NiAs-type barium oxide, biaxial ε_∥ = -1.6%, (112̄0) plane / HSE06 / lattice constant a 3.750 Å / lattice constant c 6.488 Å / density 6.349 g/cm³ / mean distance to the nearest neighbour 2.690 Å / shortest distance from Ba to its first shell of neighbours 2.690 Å / longest distance from Ba to its first shell of neighbours 2.733 Å; vs experiment: unstrained BaO (Fm-3m): density 5.992 g/cm³
RbKSrCr₂O₈ (R3m), biaxial ε_∥ = +3%, (0001) plane / HSE06 / lattice constant a 5.917 Å / lattice constant c 21.22 Å / density 3.439 g/cm³ / mean distance to the nearest neighbour 1.859 Å / shortest distance from Cr to its first shell of neighbours 1.597 Å / longest distance from Cr to its first shell of neighbours 1.640 Å
NbCr₆Mo (P4/mmm) / r²SCAN / lattice constant a 4.148 Å / lattice constant c 5.876 Å / density 8.224 g/cm³ / mean distance to the nearest neighbour 2.535 Å / shortest distance from Mo to its first shell of neighbours 2.529 Å / longest distance from Mo to its first shell of neighbours 2.529 Å
C₈H₄Cl₂N₂ (C2/c), under 8 GPa pressure / r²SCAN+D3(BJ) / lattice constant a 3.352 Å / lattice constant b 17.90 Å / lattice constant c 9.783 Å / density 2.253 g/cm³ / mean distance to the nearest neighbour 1.244 Å / shortest distance from C to its first shell of neighbours 1.075 Å; vs experiment: C8H4Cl2N2 (C2/c): a = 3.828, b = 18.905, c = 10.887 Å (120 K, X-ray diffraction, on the paper's own axes)